{"compound": "rhombohedral BiSbSe2Te", "space_group": "R3m, No. 160", "method": "LDA", "elastic stiffness c33 [GPa]": 60.76, "elastic stiffness c44 [GPa]": 39.62}
{"compound": "MgPb4S3Se2", "space_group": "Cm", "method": "GGA-PBEsol", "hole effective mass m_h* harmonically averaged over directions [m₀]": 0.211}
{"compound": "rhombohedral BaAl2TiO6", "space_group": "R32, No. 155", "method": "GGA-PBE", "formation energy per atom [eV per atom]": -2.62}
{"compound": "cubic Bi2RuAlO6", "space_group": "Fm-3m, No. 225", "method": "GGA-PBE", "remark": "doubtful", "net magnetic moment μ [μB/atom]": 0.07}
{"compound": "CsCl-type ruthenium aluminide", "system": "+1.6% [001] uniaxial strain", "method": "GGA-PBE", "lowest zone-centre optic mode frequency (negative when imaginary) [cm-1]": 302.8}
{"compound": "monoclinic AlBi2FeO6", "space_group": "C2/m, No. 12", "method": "PET-OMat-S (machine-learned potential)", "remark": "without LO-TO splitting", "maximum zone-center phonon frequency (no LO-TO splitting) [cm-1]": 691}
{"compound": "WMoS3Se", "space_group": "P3m1", "method": "rev-vdW-DF2", "cell volume per atom [Å³ per atom]": 18.5}
{"compound": "cubic V2Ir2O7", "space_group": "Fd-3m, No. 227", "method": "PBE+U", "net magnetic moment μ [μB/atom]": 0.33}
{"compound": "cubic Mn4N (tetramanganese nitride)", "space_group": "Pm-3m, No. 221", "method": "SevenNet-l3i5 (machine-learned potential)", "cell volume per atom [Å³ per atom]": 10.5, "experiment": "volume = 11.57 Å³/atom (diffraction)"}
{"compound": "tetragonal W3MoO12", "space_group": "P4, No. 75", "system": "(100) plane strained biaxially by -3.6%, remaining dimensions unchanged", "method": "GGA-PBEsol", "remark": "doubtful", "hole effective mass m_h* harmonically averaged over directions [m₀]": 1.806, "energy difference ΔE with respect to the unstrained lattice [meV per atom]": 27.75}
{"compound": "hcp Ni", "space_group": "P63/mmc", "system": "spins alternating (11-20) planes", "method": "GGA-PBEsol", "remark": "doubtful: it includes the strain energy of another functional's geometry", "energy with respect to the ferromagnetically initialized state [meV per Ni atom]": 55.97}
{"compound": "TlH", "space_group": "Fm-3m", "method": "GGA-PBEsol", "cell volume per atom [Å³ per atom]": 16.9}
{"compound": "cubic niobium carbide", "system": "(001) plane strained biaxially by -2.4%, remaining dimensions unchanged", "method": "LDA", "mean density of states in a window of roughly ±0.2 eV centred on E_F [states/eV per atom]": 0.338, "⟨v_F⟩ [10⁵ m/s]": 8.534, "energy difference ΔE with respect to the unstrained lattice [meV per atom]": 37.30, "direction-averaged in-plane stress σ_ip (positive for tension) [GPa]": -24.28}
{"compound": "Ga3Sb2As", "space_group": "P3m1", "method": "HSEsol", "calculated E_gap [eV]": 0.00}
{"compound": "orthorhombic NbMoTiVSi4", "space_group": "Pmm2, No. 25", "system": "ε_biax = +2.4% in the (010) plane", "method": "GGA-PBEsol", "longest Si bond length in the first coordination shell [Å]": 3.159, "relative change in the (010) interplanar spacing [%]": -2.304}
{"compound": "rhombohedral Cr3PO7", "space_group": "R3m, No. 160", "method": "GGA-PBEsol", "mean density of states in a window of roughly ±0.4 eV centred on E_F [states/eV per atom]": 0.289, "degree of spin polarisation around E_F [%]": 96.91, "largest atomic spin magnetic moment [μ_B]": 2.311}
{"compound": "MgH2", "space_group": "P42/mnm", "system": "at 16 GPa", "method": "GGA-PBEsol", "cell volume per atom [Å³ per atom]": 8.1}
{"compound": "monoclinic WMo2N3", "space_group": "C2/m, No. 12", "system": "+4.5% shear, axes [001] and [010]", "method": "GGA-PBE", "mean density of states in a window of roughly ±0.4 eV centred on E_F [states/eV per atom]": 0.470, "energy difference ΔE with respect to the unstrained lattice [meV per atom]": 14.68, "tangential stress [GPa]": 10.22}
{"compound": "orthorhombic AuSn8Sb", "space_group": "C222, No. 21", "method": "GGA-PBE", "mean density of states in a window of roughly ±0.2 eV centred on E_F [states/eV per atom]": 0.548}
{"compound": "trigonal LaYSc2O6", "space_group": "P-3m1, No. 164", "method": "LAK", "hole effective mass m_h* harmonically averaged over directions [m₀]": 1.689}
{"compound": "monoclinic NiI2 (nickel iodide)", "space_group": "C2/m, No. 12", "method": "r2SCAN+rVV10", "remark": "doubtful: the k-points may have missed a band edge, or a crossing of bands", "calculated E_gap [eV]": 1.06, "experiment": "band gap = 1.6 eV (single crystal, 2 K, optical absorption edge)"}
{"compound": "monoclinic LaYTa2O8", "space_group": "C2, No. 5", "method": "GGA-PBEsol", "lowest zone-centre optic mode frequency (negative when imaginary) [cm-1]": 109.7}
{"compound": "trigonal KAlMo2O8 (potassium aluminum molybdate)", "space_group": "P-3m1, No. 164", "system": "6 GPa", "method": "GGA-PBEsol", "relative change in volume ΔV/V_0 [%]": -11.13}
{"compound": "hexagonal InAlO3", "space_group": "P63/mmc, No. 194", "system": "ε_biax = -1% in the (0001) plane", "method": "MACE-MPA-0 (machine-learned potential)", "cell volume per atom [Å³ per atom]": 11.1}
{"compound": "orthorhombic ScGaZnO4", "space_group": "Imma, No. 74", "method": "LDA", "calculated minimum direct band gap [eV]": 2.669}
{"compound": "rutile germanium dioxide", "system": "ε_biax = +1.5% in the (001) plane", "method": "PET-OMat-S (machine-learned potential)", "energy difference ΔE with respect to the unstrained lattice [meV per atom]": 3.868, "direction-averaged in-plane stress σ_ip (positive for tension) [GPa]": 4.017}
{"compound": "trigonal CuGaO2 (copper gallium oxide)", "space_group": "P3m1, No. 156", "method": "revPBE", "net magnetic moment μ [μB/atom]": 0.01}
{"compound": "trigonal CdHgZn2S4", "space_group": "P3m1, No. 156", "system": "(0001) plane strained biaxially by +2%, remaining dimensions unchanged", "method": "r²SCAN", "energy difference ΔE with respect to the unstrained lattice [meV per atom]": 7.119, "direction-averaged in-plane stress σ_ip (positive for tension) [GPa]": 2.604}
{"compound": "anti-CdI2-type Ti2O", "space_group": "P-3m1", "system": "at 4 GPa", "method": "GGA-PBEsol", "relative change in volume ΔV/V_0 [%]": -1.941}
{"compound": "WMoSi4", "space_group": "Cmmm", "system": "+3% biaxial strain in the (100) plane, other dimensions held", "method": "LDA", "remark": "doubtful", "mean density of states in a window of roughly ±0.2 eV centred on E_F [states/eV per atom]": 0.104}
{"compound": "monoclinic PtNi3SiGe3", "space_group": "Pm, No. 6", "system": "-1.6% [001] uniaxial strain", "method": "GGA-PBE", "mean density of states in a window of roughly ±0.2 eV centred on E_F [states/eV per atom]": 0.316, "energy difference ΔE with respect to the unstrained lattice [meV per atom]": 1.535, "stress along the uniaxial loading direction (positive for tension) [GPa]": -2.101}
{"compound": "monoclinic SiGeO4", "space_group": "P21, No. 4", "system": "(001) plane strained biaxially by +3%, remaining dimensions unchanged", "method": "PW91", "m_e* [m₀]": 0.70}